DFT results

compound	symmetry	functional	computed width of the largest electronic gap close to EF [eV]	computed energy gap between occupied and unoccupied states [eV]	measured
Ag2CO3	P21/m	DD-r2SCANH	2.767	2.767	optical gap = 2.36 eV (from a Tauc plot for an indirect gap, at an unstated temperature, by diffuse reflectance, on a powder)